Computed values

crystal, space group, case, experiment, functional, remark, magnetization M [μB/atom]
ZnSm₂Y, P4mm, using the MgSm₂Y cell parameters, -, HISS, -, 3.5
CoV, Pm-3m, -, -, optB88-vdW+SOC, -, 0.9
Fe₂Pd₃Ag, P4/mmm, -, -, v2-sregTM, -, 1.2
Fe₃PtCo₂, Cmmm, -, -, DFT-LDA, -, 1.7
CoFeO₃, R3c, using the TiFeO₃ cell parameters, -, rVV10, -, 0.0
B2 FeV, -, -, saturation moment per atom 0.41 μB (saturation magnetisation), r2SCAN meta-GGA, doubtful, 0.4
Mn₂CoAl, F4̄3m, shear strain of +3% between the [110] and [001] directions, "unstrained Mn2CoAl (inverse Heusler, F-43m): saturation moment per atom 0.487 μB (arc-melted)", DFT (PBEsol), doubtful, 0.5
CoWMo₆, C2/m, -, -, DFT (PBEsol), not the ground state, 0.2
Ca₂Pd₂CoNiP₄, C222, -, -, HSE06 hybrid DFT, -, 0.2
Ce₂AuZnSi₂, P6̄m2, -, -, AM05+U+SOC, -, 0.2
CrMn₂Ga, Fm3̄m, "biaxial ε∥ = +1.2%, (001) plane", -, BLYP, -, 0.9
MoVTe₄, P6̄m2, uniaxial strain ∥ [11̄00]: -4.5%, -, HSE06 hybrid DFT, -, 0.2
CoS, P6₃/mmc, using the TaS cell parameters, -, r2SCAN meta-GGA, -, 1.3
Mn₃NiAs, P4̄m2, using the Mn₃PtAs cell parameters, -, DFT (PBEsol), -, 0.0
CoPtMn, Imm2, -, -, DFT (PBEsol), doubtful, 0.3
hexagonal Gd2O2S, P-3m1, -, -, r²SCAN+SOC, -, 2.8
FeNbO₄, Pnc2, using the ScNbO₄ cell parameters, -, MVS, -, 0.8
Mn₂Ni₃Cu, P4/mmm, using the Mn₂Pd₃Cu cell parameters, -, PBEsol+SOC, -, 0.0
paramontroseite VO₂, -, "biaxial ε∥ = -2%, (001) plane", -, r2SCAN meta-GGA, -, 0.3
PtCoZnGa, F-43m, -, -, DFT (PBEsol), not the ground state, 0.1
ZrVNi2Ge4, P4mm, on the lattice of ZrTiNi2Ge4, -, DFT (PBEsol), -, 0.1
VRuTaO₆, P4₂nm, -, -, r²SCAN+rVV10, -, 0.2
Fe₃GaSn₂, P6/mmm, -, -, DFT (PBEsol), -, 0.0
Cu2SnSiO6, Pmm2, -, -, PBEsol+SOC, not the ground state, 0.2
TiMo₂CN₂, P3m1, -, -, AM05, -, 0.0
MnRu₂As, Fm3̄m, -, -, WC, -, 1.0
HfRuCoAl, F4̄3m, using the HfRuIrAl cell parameters, -, DFT (PBEsol), -, 0.0
Fe3GaPb2, P6/mmm, -, -, HSE06 hybrid DFT, -, 0.0
La₂Ru₃Co, R3̄m, -, -, r2SCAN meta-GGA, -, 0.1
Fe2Co3Sn, P-3m1, -, -, vdW-DF-cx, -, 1.7
NiCoS₂, P4̄m2, -, -, optB88-vdW, -, 0.0
TaRhAuMn, I4̄m2, -, -, PBEsol+SOC, -, 0.0